{"formula": "hexagonal ZrWC2", "sg": "P-6m2, #187", "xc": "GGA-PBEsol", "near-Fermi-level density of states (DOS, window half-width ≈ 0.2 eV) [states/eV per atom]": 0.643, "average Fermi velocity [10⁵ m/s]": 3.106}
{"formula": "SnPbZr2O6", "sg": "Pmm2", "case": "+1.5% uniaxial strain along [010]", "xc": "DFT-LDA", "directionally averaged hole effective mass (harmonic mean) [m0]": 0.585}
{"formula": "PdAgCu2", "sg": "P4/mmm", "case": "+0.75% biaxial strain in the (001) plane", "xc": "SevenNet-0 (machine-learned potential)", "strain energy per atom [meV/atom]": 0.297, "mean in-plane normal stress in the tension-positive convention [GPa]": 0.433}
{"formula": "LiCdAuSn", "sg": "F-43m", "xc": "DFT-LDA", "near-Fermi-level density of states (DOS, window half-width ≈ 0.2 eV) [states/eV per atom]": 0.239, "average Fermi velocity [10⁵ m/s]": 10.37}
{"formula": "cubic Mn4N", "sg": "P-43m, #215", "xc": "PET-OMat-S (machine-learned potential)", "elastic constant C11 [GPa]": 180.8, "elastic constant C12 [GPa]": 196.0, "elastic constant C44 [GPa]": -58.85}
{"formula": "orthorhombic SrRuO3", "sg": "Imma, #74", "xc": "PBE+rVV10L", "near-Fermi-level density of states (DOS, window half-width ≈ 0.2 eV) [states/eV per atom]": 0.415, "spin polarization near E_F [%]": -37.72, "largest on-site spin moment [μB]": 1.320, "measured": "SrRuO3 (perovskite, Pnma): ordered moment = 1.4 μB (for Ru, neutron diffraction)"}
{"formula": "monoclinic ordered Hf0.5Ti0.5Si", "sg": "P21/m, #11", "xc": "r2SCAN meta-GGA", "near-Fermi-level density of states (DOS, window half-width ≈ 0.2 eV) [states/eV per atom]": 0.234}
{"formula": "orthorhombic LaYHf2O7", "sg": "Imma, #74", "case": "under biaxial strain of -0.5% in the (100) plane", "xc": "GGA-PBEsol", "lattice parameter along the a axis [Å]": 7.477, "cell length b [Å]": 7.413, "unit cell dimension c [Å]": 10.50, "calculated density [g cm⁻³]": 7.952, "average nearest-neighbor distance [Å]": 2.113, "shortest O–neighbor distance in the first coordination shell [Å]": 2.055}
{"formula": "Ni2GeO4", "sg": "Fd-3m", "case": "+0.75% biaxial strain in the (001) plane", "xc": "mBJ", "average electron effective mass [m0]": 0.42}
{"formula": "rhombohedral LiAsF6", "sg": "R-3, #148", "case": "[11-20]–[1-100] shear strain: +3.38%", "xc": "GGA-PBEsol", "remark": "without LO-TO splitting", "highest-frequency Γ mode without LO–TO splitting [cm⁻¹]": 666, "measured": "unstrained LiAsF6 (R-3): highest zone-centre phonon = 712 cm⁻¹ (powder, infrared absorption)"}
{"formula": "hexagonal GeC", "sg": "P63/mmc, #194", "case": "relaxed from the NiAs structure type", "xc": "r2SCAN+D3(BJ)", "E_form [eV/atom]": 1.34}
{"formula": "2H-BaCoO3", "sg": "P63/mmc", "case": "+2% biaxial strain in the (0001) plane, other dimensions held", "xc": "PBE+rVV10L", "total magnetic moment per atom [μB per atom]": 0.20}
{"formula": "B2 W0.5Mo0.5", "xc": "PET-OMat-S (machine-learned potential)", "remark": "without LO-TO splitting", "highest-frequency Γ mode without LO–TO splitting [cm⁻¹]": 176}
{"formula": "tetragonal LiCa2InO4", "sg": "P4/mmm, #123", "xc": "MACE-MPA-0 (machine-learned potential)", "G_Hill [GPa]": 31.39, "aggregate Young's modulus Y (VRH) [GPa]": 84.12, "elastic constant C11 [GPa]": 237.4, "elastic constant C12 [GPa]": 115.9, "elastic constant C13 [GPa]": 15.08, "elastic constant C33 [GPa]": 116.0}
{"formula": "rhombohedral PtCoO2", "sg": "R-3m, #166", "case": "ε = +3% along [0001], all other strain components zero", "xc": "GGA-PBEsol", "average nearest-neighbor distance [Å]": 1.939, "shortest Pt–neighbor distance in the first coordination shell [Å]": 2.041, "longest Pt–X distance (X = first-shell neighbor) [Å]": 2.041}
{"formula": "rock-salt AgCl", "sg": "Fm-3m", "case": "+2.4% biaxial strain in the (111) plane", "xc": "MACE-MPA-0 (machine-learned potential)", "frequency of the lowest Γ-point optical mode (negative values denote imaginary frequencies) [cm⁻¹]": 73.13}
{"formula": "trigonal TaNbMo2Co8", "sg": "P3m1, #156", "case": "uniaxially strained by +2% along [1-100]", "xc": "GGA-PBEsol", "lattice parameter along the a axis [Å]": 4.719, "unit cell dimension c [Å]": 7.570, "calculated density [g cm⁻³]": 10.79, "average nearest-neighbor distance [Å]": 2.428, "shortest Mo–neighbor distance in the first coordination shell [Å]": 2.661, "longest Mo–X distance (X = first-shell neighbor) [Å]": 2.872}
{"formula": "monoclinic ordered TaAs1.5P0.5", "sg": "Cm, #8", "case": "uniaxially strained by +1% along [001]", "xc": "GGA-PBEsol", "longest As–X distance (X = first-shell neighbor) [Å]": 2.985, "mean transverse strain ε_trans [%]": -0.217}
{"formula": "Ti3CN2", "sg": "P-3m1", "case": "+0.5% biaxial strain in the (0001) plane", "xc": "GGA-PBE", "average volume per atom [Å3/atom]": 9.8}
{"formula": "monoclinic PtNi7Si8", "sg": "Cm, #8", "case": "at 7.5 GPa", "xc": "GGA-PBE", "lattice parameter along the a axis [Å]": 11.22, "cell length b [Å]": 6.654, "unit cell dimension c [Å]": 5.203, "calculated density [g cm⁻³]": 7.102, "average nearest-neighbor distance [Å]": 2.278, "shortest Si–neighbor distance in the first coordination shell [Å]": 2.249}
{"formula": "rhombohedral GaSb", "sg": "R-3m, #166", "case": "at 2 GPa", "xc": "r2SCAN meta-GGA", "calculated minimum direct energy gap [eV]": 0.598, "measured": "GaSb (cubic, F-43m) at ambient pressure: band gap = 0.7 eV (300 K)"}
{"formula": "hexagonal La5Pb3", "sg": "P63/mcm, #193", "xc": "PBE+D3(BJ)", "near-Fermi-level density of states (DOS, window half-width ≈ 0.4 eV) [states/eV per atom]": 1.090}
{"formula": "monoclinic ordered TiSi0.75Ge0.25", "sg": "P2/m, #10", "case": "uniaxially strained by +0.75% along [100]", "xc": "DFT-LDA", "near-Fermi-level density of states (DOS, window half-width ≈ 0.2 eV) [states/eV per atom]": 0.544}
{"formula": "PbRu2SnO6", "sg": "P4/mmm", "xc": "GGA-PBE", "spin polarization near E_F [%]": -9.78}
{"formula": "orthorhombic HfTiW2Mo2", "sg": "Imm2, #44", "case": "constrained to the HfZrW2Mo2 lattice", "xc": "GGA-PBEsol", "near-Fermi-level density of states (DOS, window half-width ≈ 0.2 eV) [states/eV per atom]": 0.501}
{"formula": "hexagonal ThSi", "sg": "P63/mmc, #194", "case": "input structure: wurtzite (B4)", "xc": "optB88-vdW", "calculated VBM–CBM gap [eV]": 0.00}
{"formula": "orthorhombic SnGeSi2O8", "sg": "Cmm2, #35", "xc": "HSE06 hybrid DFT", "calculated VBM–CBM gap [eV]": 4.36}
{"formula": "trigonal Cd3Hg3Se2Te4", "sg": "P3m1, #156", "xc": "Stillinger-Weber (force field)", "remark": "without LO-TO splitting", "highest-frequency Γ mode without LO–TO splitting [cm⁻¹]": 241}
{"formula": "GaAs", "case": "uniaxially strained by +4.5% along [110]", "xc": "r2SCAN+rVV10", "average volume per atom [Å3/atom]": 23.1, "measured": "unstrained GaAs (F-43m): volume = 22.59 Å³/atom (diffraction)"}
{"formula": "Ge2N2O", "sg": "Cmc21", "xc": "HSE06@PBE", "calculated VBM–CBM gap [eV]": 4.26}
{"formula": "tetragonal Ba2NbSnO6", "sg": "P4/mmm, #123", "xc": "r2SCAN meta-GGA", "remark": "doubtful", "near-Fermi-level density of states (DOS, window half-width ≈ 0.2 eV) [states/eV per atom]": 0.188}
{"formula": "MoCSi", "sg": "I4mm", "case": "+0.8% biaxial strain in the (001) plane", "xc": "GGA-PBEsol", "average volume per atom [Å3/atom]": 11.5}